{"formula": "NOCl (nitrosyl chloride)", "sg": "#14", "case": "pressure: 2 GPa", "xc": "rVV10", "atomic volume [Å^3/atom]": 16.8}
{"formula": "LuKTe2", "sg": "#166", "xc": "DFT-LDA", "atomic volume [Å^3/atom]": 31.6}
{"formula": "GaAl3Ca4As4O4", "sg": "#1", "xc": "HSE06 hybrid DFT", "atomic volume [Å^3/atom]": 19.5}
{"formula": "AgCu3Rb2Fr2Te4", "sg": "#8", "xc": "HSEsol", "atomic volume [Å^3/atom]": 32.8}
{"formula": "LiAg4I5", "sg": "#166", "xc": "MACE-MPA-0 (machine-learned potential)", "atomic volume [Å^3/atom]": 29.0}
{"formula": "ZnAg2SiS2TeSe", "sg": "#8", "xc": "BEEF-vdW", "atomic volume [Å^3/atom]": 25.0}
{"formula": "Ga3AlAs3N", "sg": "Pmm2", "xc": "OFR2", "atomic volume [Å^3/atom]": 18.9}
{"formula": "Cu2LaMg", "sg": "#225", "xc": "SevenNet-l3i5 (machine-learned potential)", "atomic volume [Å^3/atom]": 20.4}
{"formula": "V4Ta", "sg": "#87", "xc": "r2SCAN+SOC", "atomic volume [Å^3/atom]": 14.3}
{"formula": "AlCd2NaS4", "sg": "#121", "xc": "r2SCAN+rVV10+SOC", "atomic volume [Å^3/atom]": 23.6}
{"formula": "AlSc2N3", "sg": "#71", "case": "ε_[001] = -0.5%, uniaxial", "xc": "r2SCAN meta-GGA", "atomic volume [Å^3/atom]": 10.4}
{"formula": "Ca3BaSi8", "sg": "#155", "xc": "DFT (PBEsol)", "atomic volume [Å^3/atom]": 21.9}
{"formula": "Hg5S2Se3", "sg": "#160", "xc": "r2SCAN meta-GGA", "atomic volume [Å^3/atom]": 28.1}
{"formula": "CaF2 (calcium fluoride)", "sg": "#225", "xc": "r2SCAN+D4", "atomic volume [Å^3/atom]": 13.3, "experimental value": "volume = 13.59 Å³/atom (diffraction)"}
{"formula": "Sn5Si7", "sg": "Cm", "xc": "SG4", "atomic volume [Å^3/atom]": 26.9}
{"formula": "MoNb3C2N2", "sg": "P4/mmm", "xc": "PET-OMat-S (machine-learned potential)", "atomic volume [Å^3/atom]": 11.0}